Computed values

Experimentally, unstrained CuInTe2 (I-42d) has a band gap of 1.06 eV. We ran hybrid DFT (HSE06) on tetragonal CuInTe₂ (copper indium ditelluride) in I-42d (uniaxial [001] strain of -2.25%, laterally clamped) and found that its theoretical direct band gap is 1.082 eV, its energy relative to the unstrained structure is 3.397 meV/atom and its uniaxial stress (+ tensile, − compressive) is -1.533 GPa.
When Pb3Hg3S2Te4 in P3m1 is calculated with PET-MAD-S 1.6 (machine-learned potential), the average volume per atom is 37 Å³ per atom.
In experiments on Kr (solid, Fm-3m) at ambient pressure, the band gap is 11.7 eV (20 K, optical absorption). We ran M08-SO on cubic Kr (krypton) in Fm-3m (at 2 GPa) and found that its theoretical band gap Eg is 10.6 eV.
We ran DFT (LDA) on trigonal NaGaW₂O₈ in P-3m1 and found that its theoretical direct band gap is 4.581 eV.
We ran SCAN+rVV10 on orthorhombic ZrTe₅ (zirconium pentatelluride) in Cmcm and found that its average volume per atom is 34 Å³ per atom.
When CsCl-type RhGa is calculated with DFT (PBEsol), the bulk modulus K is 212 GPa.
We ran rVV10 on tetragonal Ti₂SiBiTe₂ in P-4m2 and found that its lowest q = 0 optical phonon frequency ν_opt (minus sign if imaginary) is 60.42 cm^-1.
When cubic ZrIr₇ in Fm-3m (uniaxial strain ε = -1% along [110]) is calculated with GFN1-xTB (tight binding), the energy relative to the unstrained structure is 1.281 meV/atom and the uniaxial stress (+ tensile, − compressive) is -2.747 GPa.